When Hg3ZnSe2TeS [Pm] is calculated with DFT-PBEsol, the cell parameter a is 7.400 Å, the b is 4.275 Å, the c-axis lattice parameter is 7.444 Å, the crystal density is 7.374 g cm⁻³, the mean nearest-neighbour distance is 2.548 Å and the lattice angle β of the conventional cell is 109.7 deg.

We ran DFT (LDA) on rhombohedral Ru3Co2Ga5 [R-3m, #166] and found that its calculated band gap is 0.00 eV.

We ran EAM (force field) on TiTa [Cmmm] (-1% biaxial strain in the (010) plane) and found that its strain energy E_s is 2.799 meV/atom and its mean biaxial stress (tension positive) is -2.562 GPa.

We ran DFT-PBEsol on monoclinic In4GaAs3Sb2 [Cm, #8] (+1.6% (010) biaxial strain) and found that its maximum distance from Sb to its first-shell neighbors is 2.842 Å and its ε_zz (z normal to the (010) plane) is -1.035 %.

When orthorhombic CdZn2Te3 [C222_1, #20] (+0.75% (100) biaxial strain) is calculated with DFT-PBE, the electron band mass is 0.07 mₑ.

We ran DFT-PBEsol on trigonal Ga3ScAl2N6 [P31m, #157] and found that its E_form is -1.08 eV per atom.

When rhombohedral HfNb3WC5 [R3m, #160] (+1% (0001) biaxial strain) is calculated with MACE-MPA-0 (machine-learned potential), the average volume per atom is 11.5 Å³/atom.

When antiperovskite Ca3NSb is calculated with PBE0, the calculated minimum direct energy gap is 1.863 eV.

When a nanosheet of Ge is calculated with PBE+D3(BJ), the lowest Γ-point phonon frequency excluding acoustic modes (imaginary reported as negative) is -144.4 1/cm.

We ran AM05 on Li2TaNbO6 [R3] (+2% uniaxial strain along [0001]) and found that its electron band mass is 1.23 mₑ.

When trigonal ZrS2 [P-3m1, #164] (-2.25% (0001) biaxial strain) is calculated with HSE06@PBE, the calculated minimum direct energy gap is 2.385 eV.

When tetragonal InGaSe2 [P4/mmm, #123] is calculated with PW91, the B_0 is 53 GPa.

We ran DFT-PBEsol on monoclinic TiNb5W2C4 [Pm, #6] and found that its average volume per atom is 13.2 Å³/atom.

As measured, PbSe0.5Te0.5 (alloy, Fm-3m) has a band gap of 0.3 eV (300 K, optical gap). When tetragonal Pb2SeTe [P-4m2, #115] is calculated with HSEsol, the calculated band gap is 0.58 eV.

We ran DFT-PBE on rhombohedral MgPbS2 [R3m, #160] and found that its average volume per atom is 28.8 Å³/atom.

When tetragonal BaSrHf2O6 [P4/mmm, #123] is calculated with PET-OMAD-S+D3(BJ) (machine-learned potential), the average volume per atom is 13.8 Å³/atom.

When monoclinic Ni2GeSi [P2_1/m, #11] (at 5 GPa) is calculated with MS2, the calculated band gap is 0.00 eV.

When tetragonal W3MoO12 [P4mm, #99] is calculated with PET-OMat-S (machine-learned potential), the average volume per atom is 14.3 Å³/atom.

We ran DFT-PBEsol on monoclinic CoCrGe2 [P2_1, #4] and found that its net magnetic moment μ is 0.21 μB/atom.

We ran DFT-PBEsol on tetragonal MgZn4O5 [I-4m2, #119] and found that its cell parameter a is 3.235 Å, its c-axis lattice parameter is 22.64 Å, its crystal density is 5.128 g cm⁻³, its mean nearest-neighbour distance is 1.972 Å, its min. O–1NN distance is 1.966 Å and its maximum distance from O to its first-shell neighbors is 1.979 Å.

We ran DFT-PBEsol on rhombohedral CdInAlO4 [R3m, #160] (remark: doubtful: the differences between the cells may be largely numerical noise or rounding) and found that its m_h* (harmonic average over directions) is 2.600 mₑ.

We ran r²SCAN+D3(BJ) on trigonal InGa2Al3P6 [P31m, #157] and found that its elastic stiffness constant C13 is 41.75 GPa, its elastic stiffness constant C33 is 185.3 GPa, its elastic stiffness constant C44 is 39.94 GPa, its ν_H is 0.265, its calculated Vickers hardness (empirical relation) is 7.412 GPa and its polycrystalline longitudinal sound velocity is 6.682 km/s.

We ran PET-OMat-S (machine-learned potential) on orthorhombic Ru5Si3 [Pbam, #55] (+2.4% axial strain in the [001] direction) and found that its average volume per atom is 13.2 Å³/atom.

When PaN [Fm-3m] is calculated with MACE-MPA-0 (machine-learned potential), the Hill-averaged shear modulus G_H is 82.61 GPa, the VRH-averaged elastic modulus E is 219.8 GPa, the elastic stiffness constant C11 is 374.9 GPa, the elastic stiffness constant C12 is 136.1 GPa, the elastic stiffness constant C44 is 64.33 GPa and the ν_H is 0.330.